LDA run on Zr2Se3S (Cm) finished: volume per atom = 23.1 Å^3/atom
PBEsol run on monoclinic CoGe₂Ir (P2₁) finished: volume per atom = 13.4 Å^3/atom
MACE-MPA-0 (machine-learned potential) run on 2-MnP₄ (P1̄) finished: volume per atom = 14.3 Å^3/atom; vs lab value: volume 14.61 Å³/atom (diffraction)
PET-OMat-S (machine-learned potential) run on orthorhombic AsIn₂PPt₁₀ (Pmmm) finished: volume per atom = 16.5 Å^3/atom
MACE-MPA-0+D3(BJ) (machine-learned potential) run on rhombohedral ordered CdSe₀.₅Te₀.₅ (R3m) finished: volume per atom = 31.9 Å^3/atom
PBE run on monoclinic CdO₃Sn (C2/m) finished: volume per atom = 14.6 Å^3/atom
r2SCAN run on Si-I finished: volume per atom = 20.1 Å^3/atom; vs lab value: volume 20.02 Å³/atom (298 K, diffraction)
SevenNet-0 (machine-learned potential) run on TaRuO4 (Pmmm) finished: volume per atom = 11.5 Å^3/atom
PET-OMat-S (machine-learned potential) run on zinc-blende AlAs (F-43m) finished: volume per atom = 23.6 Å^3/atom; vs lab value: volume 22.67 Å³/atom (diffraction)
PBEsol run on monoclinic BaN₂ (C2/c) finished: volume per atom = 17.7 Å^3/atom; vs lab value: volume 18.39 Å³/atom (295 K, diffraction)
PBE run on tetragonal As₂Co₂Sr (I4/mmm) finished: volume per atom = 18.4 Å^3/atom
PBE run on LaFe2Si2 (I4/mmm) finished: volume per atom = 16.4 Å^3/atom
PET-OMat-S (machine-learned potential) run on orthorhombic Al₂CuNi (Imm2) finished: volume per atom = 13.0 Å^3/atom
revPBE run on cubic Ag₃Pt (Pm3̄m) finished: volume per atom = 17.5 Å^3/atom
PBE run on In2Ga3AlAs5P (P1) finished: volume per atom = 25.0 Å^3/atom
PBE run on tetragonal CdSnTe₄Tl₂ (I4̄2m) finished: volume per atom = 34.5 Å^3/atom; vs lab value: volume 32.02 Å³/atom (175 K, diffraction)
r2SCAN+SOC run on cubic ordered Al₀.₇₅Ga₀.₂₅P (P4̄3m) finished: volume per atom = 20.5 Å^3/atom
PBEsol run on monoclinic C₆Nb₃Ta₂W (C2/m) finished: volume per atom = 10.8 Å^3/atom
PBE+D3(BJ) run on VSn2SSe5 (Cm) finished: volume per atom = 23.6 Å^3/atom
SevenNet-0 (machine-learned potential) run on orthorhombic InNi₂Sb (Pmn2₁) finished: volume per atom = 16.6 Å^3/atom
PBEsol run on monoclinic CdHgS₆Zn₄ (Pm) finished: volume per atom = 21.1 Å^3/atom
AM05 run on orthorhombic Na₂O₃Si (Cmc2₁) finished: volume per atom = 13.1 Å^3/atom; vs lab value: volume 12.58 Å³/atom (diffraction)
r2SCAN run on monoclinic Al₂Ti (P2₁/m) finished: volume per atom = 16.0 Å^3/atom; vs lab value: Al2Ti (Cmmm): volume 16.09 Å³/atom (diffraction)
MACE-MPA-0 (machine-learned potential) run on orthorhombic GeHfO₈Zr₂ (Pmmm) finished: volume per atom = 12.3 Å^3/atom